{"compound": "RbI3 (rubidium triiodide)", "space_group": "Pnma, orthorhombic", "system": "H in an interstitial position (H_i)", "method": "the study of a defect in HSE06 (on r2SCAN+rVV10's structures)", "donor ionisation energy E_C − E_D calculated with HSE06 [eV]": 1.32, "HSE06 defect acceptor level above the VBM [eV]": 1.48, "deepest defect level from the nearest band edge (HSE06) [eV]": 1.26}
{"compound": "PbBrCl3", "space_group": "R3m, rhombohedral", "system": "spin-restricted", "method": "rev-vdW-DF2", "volumetric mass density [g cm⁻³]": 3.37}
{"compound": "NaAgCrO5", "space_group": "C2/c, monoclinic", "method": "r2SCAN+U", "magnetic moment per atom [μB/atom]": 0.00}
{"compound": "La3AsS3", "space_group": "R3c, rhombohedral", "method": "DD-r2SCANH with spin-orbit coupling", "theoretical E_g [eV]": 1.62}
{"compound": "SnO (stannous oxide)", "space_group": "P213, cubic", "method": "r2SCAN", "magnetic moment per atom [μB/atom]": 0.00}
{"compound": "Y2CI2", "space_group": "R-3m, rhombohedral", "method": "HSE06", "theoretical E_g [eV]": 1.17}
{"compound": "BaEr2O4", "space_group": "Pnma, orthorhombic", "method": "r2SCAN", "remark": "4f levels left out", "theoretical E_g [eV]": 3.82}
{"compound": "rhombohedral bismuth iodide", "expt.": "formation enthalpy = -150.6 kJ/mol (298.15 K, quoted from Cubicciotti)", "method": "r2SCAN+rVV10", "enthalpy of formation [eV/atom]": -0.51}
{"compound": "KAuS", "space_group": "Cmcm, orthorhombic", "method": "HSE06", "theoretical smallest direct gap [eV]": 3.25}
{"compound": "NbPdSi", "space_group": "Pnma", "method": "r2SCAN", "theoretical E_g [eV]": 0.00}
{"compound": "Hf2Bi", "space_group": "I4/mmm, tetragonal", "method": "r2SCAN+rVV10", "volumetric mass density [g cm⁻³]": 13.67, "energy above the lowest-energy combination of other phases [meV atom⁻¹]": 77, "cohesive energy per atom [eV/atom]": 5.47, "DOS(E_F) [per eV per atom]": 0.74}
{"compound": "BaTi3S6", "space_group": "P-31m, trigonal", "method": "PBE", "magnetic moment per atom [μB/atom]": 0.00}
{"compound": "hBN:C,O [C_B at (1,1) + C_N at (0,0), (1,0) + O_N at (0,-1), strain ε = (+3%, +3%)]", "method": "r2SCAN Berry phase and orbital centroids", "Stark dipole moment [D]": 0.643}
{"compound": "Hf2In2N", "space_group": "P63/mmc, hexagonal", "system": "spin-restricted", "method": "r2SCAN", "average volume per atom [Å3/atom]": 18.7}
{"compound": "CaPd3", "space_group": "P63/mmc, hexagonal", "method": "r2SCAN", "average volume per atom [Å3/atom]": 17.3}
{"compound": "Ag2ZnBr4", "space_group": "Fd-3m, cubic", "system": "ion: Ag, by: vacancy, directions: 3", "method": "r2SCAN+rVV10 (on a learned potential's structures, which DFT didn't relax again where its forces were small, with any size correction from that potential's own relaxations)", "migration barrier E_m for 3D Ag diffusion by the vacancy mechanism [eV]": 0.15}
{"compound": "ThNi", "space_group": "Pnma, orthorhombic", "method": "PBE", "volumetric mass density [g cm⁻³]": 11.18, "energy above the lowest-energy combination of other phases [meV atom⁻¹]": -46, "cohesive energy per atom [eV/atom]": 5.97, "DOS(E_F) [per eV per atom]": 0.87}
{"compound": "CH2I2", "method": "VASP (vdW-DF2)", "U_latt [kJ mol⁻¹]": 68.6}
{"compound": "CdSb2O6", "space_group": "P-31m, trigonal", "expt.": "optical gap = 3.48 eV (at an unstated temperature, from a diffuse-reflectance Tauc plot, on a powder)", "method": "HSE06", "theoretical E_g [eV]": 3.56}
{"compound": "Tb5Al4C6H2", "space_group": "R3m", "method": "r2SCAN", "Wulff shape elongation": 1, "equilibrium morphology flatness": 1.79, "percentage of total facet area from the dominant form in the equilibrium morphology [%]": 60, "weighted surface energy of the Wulff shape [J/m²]": 1.07, "formation energy of a 5 nm nanoparticle [eV/atom]": -0.386}
{"compound": "GdCu2", "space_group": "P6/mmm", "method": "r2SCAN", "enthalpy of formation [eV/atom]": -0.19}
{"compound": "GaTiTaO6", "space_group": "P42nm, tetragonal", "method": "PBE+D3", "magnetic moment per atom [μB/atom]": 0.00}
{"compound": "Cd(BF4)I", "space_group": "C2, monoclinic", "method": "vdW-DF-cx", "average volume per atom [Å3/atom]": 20.0}
{"compound": "CaLaMg2Si2", "space_group": "P4mm, tetragonal", "method": "r2SCAN", "volumetric mass density [g cm⁻³]": 3.30, "energy above the lowest-energy combination of other phases [meV atom⁻¹]": 54, "cohesive energy per atom [eV/atom]": 3.63, "DOS(E_F) [per eV per atom]": 0.41}